{"compound": "ordered TlGaS1.5Te0.5", "space_group": "P3m1", "method": "rVV10", "cell volume per atom [Å³ per atom]": 28.1}
{"compound": "Sc2InSbTe6", "space_group": "Cm", "method": "HSE06+D3(BJ)", "remark": "doubtful: it includes the strain energy of another functional's geometry", "heat of formation [eV/atom]": -0.81}
{"compound": "Al4AsBi3", "space_group": "R3m", "method": "DFT (PBEsol)", "cell volume per atom [Å³ per atom]": 29.5}
{"compound": "tetragonal strontium hafnium oxide", "space_group": "I4/mcm", "method": "r2SCAN+D3(BJ)-ATM", "orientationally averaged electronic relative permittivity εr,∞": 4.086, "isotropically averaged refractive index n(λ → ∞)": 2.021, "ne − no": 0.027}
{"compound": "Ru2GaP", "space_group": "P4/mmm", "system": "on the lattice of Ru2AlP", "method": "DFT (PBEsol)", "ρ(300 K) [μΩ·cm]": 5.6}
{"compound": "Sn5S2Se2Te", "space_group": "R3m", "method": "HSE06 hybrid DFT", "cell volume per atom [Å³ per atom]": 27.6}
{"compound": "Fr4Na4Te3Se", "space_group": "I4mm", "method": "r2SCAN+D4", "remark": "doubtful: it includes the strain energy of another functional's geometry", "heat of formation [eV/atom]": -1.21}
{"compound": "GdVO4", "space_group": "P4/nbm", "method": "r2SCAN meta-GGA", "heat of formation [eV/atom]": -3.18}
{"compound": "ordered ZrS0.5Se0.5Te", "space_group": "P3m1", "system": "+1.6% uniaxial strain along [11-20], other dimensions held", "method": "rVV10", "remark": "without LO-TO splitting", "top zone-centre optical mode [1/cm]": 287}
{"compound": "Ni2ZrGe2", "space_group": "I4/mmm", "method": "DFT (PBEsol)", "lowest zone-center optical phonon frequency (negative if imaginary) [1/cm]": 110.8, "300 K lattice-scattering resistivity in the basal plane [μΩ·cm]": 22.99, "phonon contribution to the c-axis resistivity at 300 K [μΩ·cm]": 12.54, "total EPC strength λ": 0.346, "electron mean free path at 300 K [nm]": 6.499}
{"compound": "Co2AgSn4", "space_group": "R-3m", "method": "r2SCAN+rVV10", "cell volume per atom [Å³ per atom]": 19.3}
{"compound": "PdMn7", "space_group": "Fm-3m", "method": "HISS", "remark": "doubtful; without LO-TO splitting", "top zone-centre optical mode [1/cm]": 216}
{"compound": "ScCu4Zn", "space_group": "F-43m", "method": "rev-vdW-DF2", "density of states within about 0.2 eV of the Fermi energy [states/eV per atom]": 0.499}
{"compound": "ordered PtSe1.2Te0.8", "space_group": "P3m1", "system": "+2.25% uniaxial strain along [11-20], other dimensions held", "method": "r2SCAN+D3(BJ)", "lowest zone-center optical phonon frequency (negative if imaginary) [1/cm]": 19.62}
{"compound": "ordered YHf0.75Zr0.25Sb", "space_group": "C2/m", "method": "optB86b-vdW", "density of states within about 0.4 eV of the Fermi energy [states/eV per atom]": 0.954}
{"compound": "BaMg2SbBi", "space_group": "P3m1", "method": "PBEsol+D3(BJ)", "calculated band gap [eV]": 0.70}
{"compound": "ilmenite-type magnesium metagermanate", "method": "HSE06 hybrid DFT", "calculated minimum vertical band gap [eV]": 6.056, "experiment": "MgGeO3 (Pbca): optical gap = 5.68 eV (polycrystal, 295 K, diffuse reflectance)"}
{"compound": "Lu2InSn3O6", "space_group": "C2/m", "system": "-2% biaxial strain in the (010) plane", "method": "SevenNet-l3i5 (machine-learned potential)", "remark": "without LO-TO splitting", "top zone-centre optical mode [1/cm]": 498}
{"compound": "ScAg5", "space_group": "F-43m", "method": "DFT (PBEsol)", "K0 [GPa]": 107}
{"compound": "CsMgBeI5", "space_group": "P1", "method": "HSE06+BSE", "589 nm refractive index with excitonic contributions included": 2.044}
{"compound": "RbK5P2", "space_group": "P3m1", "system": "-0.75% biaxial strain in the (0001) plane", "method": "HSE06 hybrid DFT", "remark": "without LO-TO splitting", "top zone-centre optical mode [1/cm]": 171}
{"compound": "SrSe", "space_group": "P63/mmc", "system": "on the lattice of SrTe", "method": "vdW-DF-cx", "calculated band gap [eV]": 2.15, "experiment": "unstrained SrSe (NaCl type, Fm-3m): band gap = 3.81 eV (single crystal, 2 K, indirect, X conduction band to Γ valence band)"}
{"compound": "CaTi2Pt2", "space_group": "I4/mmm", "method": "r2SCAN meta-GGA", "cell volume per atom [Å³ per atom]": 20.1}
{"compound": "ordered Mg0.25Hg0.375Zn0.375Se", "space_group": "P3m1", "method": "r2SCAN meta-GGA", "hole effective mass mh* harmonically averaged over directions [m_0]": 0.236}
{"compound": "VRh2Ir", "space_group": "P4/mmm", "method": "LAK", "calculated band gap [eV]": 0.00}
{"compound": "BaLaPd2Ga2", "space_group": "P-3m1", "method": "PET-MAD-S 1.6 (machine-learned potential)", "G_Hill [GPa]": 11.93, "Young's modulus E in the Hill approximation [GPa]": 33.62, "single-crystal elastic constant C11 [GPa]": 85.98, "single-crystal elastic constant C12 [GPa]": 69.85, "single-crystal elastic constant C13 [GPa]": 49.48, "single-crystal elastic constant C33 [GPa]": 65.15}
{"compound": "In2ICl", "space_group": "C2/m", "method": "r2SCAN meta-GGA", "remark": "doubtful: it relaxed to a cell whose proportions differ from the given one's by over 8%", "Debye characteristic temperature from elastic data [K]": 118.8}
{"compound": "NbCo2Sn", "space_group": "Fm-3m", "method": "HSE06 hybrid DFT", "lowest zone-center optical phonon frequency (negative if imaginary) [1/cm]": 161.7}
{"compound": "Cs3Ag3As2", "space_group": "R-3m", "method": "DFT (PBEsol)", "hole effective mass mh* harmonically averaged over directions [m_0]": 0.950, "G_Hill [GPa]": 8.11, "Young's modulus E in the Hill approximation [GPa]": 21.66, "single-crystal elastic constant C11 [GPa]": 33.64, "single-crystal elastic constant C12 [GPa]": 11.86}
{"compound": "SrSnS2", "space_group": "R-3m", "method": "DFT (PBEsol)", "remark": "without LO-TO splitting", "top zone-centre optical mode [1/cm]": 240}
{"compound": "alpha-cristobalite SiO2", "space_group": "P41212", "system": "+2% biaxial strain in the (110) plane, other dimensions held", "method": "HSE06 hybrid DFT", "calculated minimum vertical band gap [eV]": 7.313, "ΔE vs. the undeformed cell [meV/atom]": 1.752, "average of the two in-plane principal stresses (tension taken as positive) [GPa]": 0.919, "experiment": "unstrained SiO2 (P42/mnm): optical gap = 8.75 eV (single crystal, 290 K, optical absorption threshold)"}
{"compound": "AlB2N3", "space_group": "I-4m2", "system": "+1.5% biaxial strain in the (110) plane", "method": "HSE06 hybrid DFT", "calculated minimum vertical band gap [eV]": 5.032}